We ran DFT (r2SCAN) on Y4InS2 (P21/m, monoclinic) and found that its lattice constant a is 3.956 Å, its lattice constant b is 13.53 Å and its lattice constant c is 6.869 Å.
We ran DFT (PBEsol) on KHSe3 (P-1, triclinic) and found that its lattice constant a is 6.325 Å, its lattice constant b is 6.420 Å and its lattice constant c is 6.476 Å.
We ran DFT (r2SCAN) on Sr2Pt3ZnGe4 (P-4m2, tetragonal) and found that its lattice constant a is 4.396 Å and its lattice constant c is 10.22 Å.
We ran DFT (r2SCAN) on Si on the Al site (site 3 of 4) in NiCu3Al2 (P3m1, trigonal) (doped with 25% silicon) and found that its lattice constant a is 2.655 Å, its lattice constant c is 24.19 Å, its mean distance from the doped site to its 12 nearest neighbours is 2.626 Å and its change in volume per atom is -1.310 %.
We ran DFT (r2SCAN) on HfTa2NbN4 (P3m1) and found that its lattice constant a is 2.992 Å, its lattice constant c is 11.17 Å, its density is 13.21 g/cm³, its mean distance to the nearest neighbour is 2.204 Å and its shortest distance between two atoms is 2.183 Å.
We ran DFT (r2SCAN) on Pd2B (Pnnm, orthorhombic) and found that its lattice constant a is 4.706 Å, its lattice constant b is 5.142 Å and its lattice constant c is 3.145 Å. As measured, it has a = 4.692, b = 5.127, c = 3.11 Å (diffraction, on the paper's own axes).
When Sb substituting for Ir in L10 VIr (P4/mmm) (1 in 16) is calculated with DFT (r2SCAN), the lattice constant a is 2.732 Å, the lattice constant c is 3.706 Å, the mean distance from the doped site to its 12 nearest neighbours is 2.788 Å and the change in volume per atom is 1.340 %.
When P substituting for N (site 4 of 5) in Hf8CN5 (P1) (1 in 10) is calculated with DFT (r2SCAN), the lattice constant a is 4.595 Å, the lattice constant b is 5.642 Å, the lattice constant c is 8.603 Å, the mean distance from the doped site to its 6 nearest neighbours is 2.447 Å and the change in volume per atom is 3.827 %.
We ran DFT (r2SCAN) on Ag on the Cu site (7-fold site) in Sc3Cu7Zn2 (R-3m, rhombohedral) (doped with 14.3% silver) and found that its lattice constant a is 5.137 Å, its lattice constant c is 24.36 Å, its mean distance from the doped site to its 7 nearest neighbours is 2.588 Å and its change in volume per atom is 4.145 %.
We ran hybrid DFT (HSE06) on chalcopyrite CuInS2 (I-42d) and found that its lattice constant a is 5.546 Å, its lattice constant c is 11.19 Å, its density is 4.682 g/cm³, its mean distance to the nearest neighbour is 2.377 Å and its mean distance from S to its 4 nearest neighbours is 2.410 Å. In the lab, it shows a = 5.528, c = 11.08 Å (chalcopyrite, 298 K) and a density of 4.75 g/cm³ (chalcopyrite).
When Sc3CoZn2 (P4/mmm) is calculated with DFT (r2SCAN), the lattice constant a is 3.244 Å and the lattice constant c is 10.01 Å.
When In on the Hg site in Cd3HgS2Se2 (R3m, rhombohedral) (1 in every 4 substituted) is calculated with DFT (r2SCAN), the lattice constant a is 4.275 Å, the lattice constant c is 41.69 Å, the mean distance from the doped site to its 4 nearest neighbours is 2.531 Å and the change in volume per atom is 0.937 %.
When Ti on the Al site (site 1 of 3) in GaAl3Sb4 (Cc, monoclinic) (1 in every 12 substituted) is calculated with DFT (r2SCAN), the lattice constant a is 8.730 Å, the lattice constant b is 17.45 Å, the lattice constant c is 7.582 Å, the mean distance from the doped site to its 4 nearest neighbours is 2.733 Å and the change in volume per atom is 0.680 %.
When Si on the Se site (site 1 of 3) in HfSe3 (P21/m, monoclinic) (doped with 2.78% silicon) is calculated with r2SCAN+rVV10, the lattice constant a is 5.329 Å, the lattice constant b is 3.725 Å, the lattice constant c is 9.450 Å, the mean distance from the doped site to its nearest neighbour is 2.239 Å and the change in volume per atom is -1.571 %.
When Ti substituting for Cr (site 2 of 2) in Cr3C2 (Cmcm) (1 in 18) is calculated with DFT (r2SCAN), the lattice constant a is 2.826 Å, the lattice constant b is 9.229 Å, the lattice constant c is 6.853 Å, the mean distance from the doped site to its 4 nearest neighbours is 2.126 Å and the change in volume per atom is 1.396 %.
We ran DFT (PBEsol) on Pt on the Ir site in TiFeIrIn (F-43m, cubic) (1 in every 8 substituted) and found that its lattice constant a is 6.155 Å, its mean distance from the doped site to its 8 nearest neighbours is 2.687 Å and its change in volume per atom is 0.508 %.
We ran DFT (r2SCAN) on InNiO3 (Pnma) and found that its lattice constant a is 5.299 Å, its lattice constant b is 7.469 Å, its lattice constant c is 5.081 Å, its density is 7.317 g/cm³, its mean distance to the nearest neighbour is 1.977 Å and its shortest distance between two atoms is 1.925 Å.
When TaCuPt6 (P4/mmm) is calculated with DFT (r2SCAN), the lattice constant a is 3.946 Å, the lattice constant c is 7.732 Å, the density is 19.51 g/cm³, the mean distance to the nearest neighbour is 2.762 Å and the mean distance from Cu to its 12 nearest neighbours is 2.772 Å.
When In on the Al site (next to 3 Al, 1 Hf and 12 Mn) in HfMn8Al3 (P3m1, trigonal) (1 in every 9 substituted) is calculated with DFT (r2SCAN) (remark: doubtful: the cells may be in different spin or electronic states, so their differences needn't come from the stated change), the lattice constant a is 5.168 Å, the lattice constant c is 8.403 Å, the mean distance from the doped site to its 16 nearest neighbours is 3.090 Å and the change in volume per atom is 16.23 %.
We ran DFT (r2SCAN) on HfPt6Cu (P4/mmm, tetragonal) and found that its lattice constant a is 3.950 Å and its lattice constant c is 7.823 Å.
When Ba on the La site in SrLa2O4 (Cmcm, orthorhombic) (doped with 25% barium) is calculated with DFT (r2SCAN), the lattice constant a is 3.602 Å, the lattice constant b is 12.18 Å, the lattice constant c is 11.40 Å, the mean distance from the doped site to its 6 nearest neighbours is 2.686 Å and the change in volume per atom is 2.777 %.
When Sn on the Al site (site 1 of 3) in Y2IrPt3Al4 (P-4m2, tetragonal) (1 in every 16 substituted) is calculated with DFT (r2SCAN), the lattice constant a is 4.196 Å, the lattice constant c is 10.38 Å, the mean distance from the doped site to its 4 nearest neighbours is 2.630 Å and the change in volume per atom is 1.015 %.
We ran DFT (r2SCAN) on Pt on the Ni site (site 2 of 3) in Ni5Al (Cmmm, orthorhombic) (1 in every 30 substituted) and found that its lattice constant a is 3.553 Å, its lattice constant b is 10.56 Å, its lattice constant c is 3.509 Å, its mean distance from the doped site to its 12 nearest neighbours is 2.539 Å and its change in volume per atom is 1.516 %.
When beta′-MoO3 (P21/c, monoclinic) is calculated with DFT (r2SCAN), the lattice constant a is 7.189 Å, the lattice constant b is 7.627 Å, the lattice constant c is 10.54 Å and the β of the conventional cell is 132.0 °. Measurements on MoO3 (P21/c) find a = 7.425 Å (neutron powder diffraction, on the paper's own axes).
We ran DFT (PBEsol) on Lu on the Mn site in L21 MnFe2Si (1 in every 8 substituted) and found that its lattice constant a is 5.569 Å, its mean distance from the doped site to its 8 nearest neighbours is 2.527 Å and its change in volume per atom is 2.691 %.
When Mo substituting for Ta in a sheet of PtTa2Se6 (1 in 6) is calculated with DFT (r2SCAN), the lattice constant a is 3.385 Å, the lattice constant b is 18.95 Å, the height between the outermost atoms is 3.894 Å, the mean distance from the doped site to its 7 nearest neighbours is 2.604 Å and the change in area per atom is -1.225 %.
We ran DFT (r2SCAN) on In substituting for Sb in PtSbSe (P213) (1 in 16) and found that its lattice constant a is 6.383 Å, its mean distance from the doped site to its 4 nearest neighbours is 2.706 Å and its change in volume per atom is -0.372 %.
When Sb on the Si site (site 2 of 3) in Fe11Si5 (Pm-3m, cubic) (doped with 5% antimony) is calculated with DFT (r2SCAN), the lattice constant a is 5.561 Å, the mean distance from the doped site to its 8 nearest neighbours is 2.520 Å and the change in volume per atom is 1.421 %.
We ran DFT (r2SCAN) on ScCr2Pd9 (P4/mmm) (remark: not the ground state) and found that its lattice constant a is 3.916 Å and its lattice constant c is 11.79 Å.
We ran DFT (r2SCAN) on Ta substituting for Te in TeO3 (R-3c) (1 in 8) and found that its lattice constant a is 4.991 Å, its lattice constant c is 13.17 Å, its mean distance from the doped site to its 6 nearest neighbours is 1.956 Å and its change in volume per atom is 2.595 %.
When Se on the As site in InAlPAs (I212121, orthorhombic) (1 in every 10 substituted) is calculated with DFT (r2SCAN), the lattice constant a is 5.800 Å, the lattice constant b is 5.804 Å, the lattice constant c is 11.53 Å, the mean distance from the doped site to its 4 nearest neighbours is 2.637 Å and the change in volume per atom is 0.540 %.
When Cl on the Se site (site 2 of 3) in ZrPt2S3Se3 (P3m1, trigonal) (1 in every 12 substituted) is calculated with r2SCAN+D3(BJ), the lattice constant a is 3.653 Å, the lattice constant c is 16.62 Å, the mean distance from the doped site to its 3 nearest neighbours is 2.540 Å and the change in volume per atom is -0.026 %.